Calculated properties

PBE+U predicts that mullite-type BiMn<sub>2</sub>O<sub>5</sub> has a B<sub>0</sub> of 123 GPa. Experimentally, BiMn2O5 (Pbam) has a bulk modulus of 138 GPa (synchrotron powder XRD in diamond anvil cell).
PBE+D3 gives wurtzite CuH a cell volume per atom of 7.7 Å^3/atom. Experimentally, it has a volume of 8.36 Å³/atom (diffraction).
rev-vdW-DF2 gives Co3Sn2S2 (R-3m) a net magnetization of 0.14 μ_B/atom. Experiment gives it a saturation moment per atom of 0.1329 μB (shandite, magnetometry).
BEEF-vdW gives pyrochlore-type La<sub>2</sub>Zr<sub>2</sub>O<sub>7</sub> an E<sub>f</sub> of -3.54 eV atom⁻¹. As measured, it has a formation enthalpy of -4102 kJ/mol (powder, 298 K, high-temperature oxide melt drop solution calorimetry).
PBE+D3 gives MnP-type IrSi (Pnma) a net magnetization of 0.00 μ_B/atom.
DFT (r2SCAN) gives YInO3 (P63cm) (on the r2SCAN+rVV10 structure) (remark: of the electrons alone, at long wavelengths) a n of 2.01 and a birefringence δ of 0.0277.
r²SCANh gives zinc-blende SiC an ω<sub>max</sub>(Γ) with LO-TO splitting of 995 cm-1 and a Γ-point LO phonon wavenumber of 995 cm-1. Experiment gives it a zone-centre LO phonon of 971 cm⁻¹ (3C, single crystal, 298 K, Raman).
PBE+D3 predicts that Sr3Ga3TaSi2O14 (P321) (remark: of the electrons alone, at long wavelengths) has a n of 1.86 and a birefringence δ of 0.0702.
PBEsol+U gives CdCl2-type NiCl<sub>2</sub> (remark: on the crystal relaxed again in that, with a U of 6.2 eV on Ni; relaxed again to a c axis 9% longer than its ground state's) a static dielectric constant of 5.1.
MS2 gives Tl2Hg3Se4 (C2/c) an E<sub>f</sub> of -0.24 eV atom⁻¹.
SCAN predicts that LaRu4Sb12 (Im-3) has a polycrystalline shear modulus G of 56.9 GPa, an isotropic modulus of elasticity E of 145 GPa, an aggregate Poisson's ratio of 0.276, a single-crystal elastic constant C11 of 215 GPa, a single-crystal elastic constant C12 of 54.4 GPa and a single-crystal elastic constant C13 of 54.4 GPa. In experiments on it, the C11 is 167.6 GPa (single crystal, 77 K, ultrasound).
DFT (PBEsol) predicts that CsYTe3O8 (R-3) has a cell volume per atom of 17.1 Å^3/atom. As measured, it has a volume of 17.48 Å³/atom (298 K, diffraction).
vdW-DF-cx predicts that NaCl-type YbS (remark: the same as its TO mode, since it is a metal in this method) has a Γ-point LO phonon wavenumber of 240 cm-1. Experiment gives YbS (Fm-3m) a zone-centre LO phonon of 276 cm⁻¹ (77 K, IR).
LAK gives rock-salt CaTe (Fm-3m, cubic) a cell volume per atom of 33.6 Å^3/atom. As measured, it has a volume of 31.93 Å³/atom (diffraction).
B3LYP predicts that ZrW2O8 (P213) (on the r2SCAN structure) has a computed direct band gap of 5.59 eV. Measurements on it find a band gap of 4.0 eV.
rev-vdW-DF2 gives Pd<sub>3</sub>Pb (Pm-3m, cubic) a lattice parameter along the a axis of 4.080 angstrom. In the lab, Pd3Pb (Pm-3m) shows a = 4.024 Å (cubic (fcc)).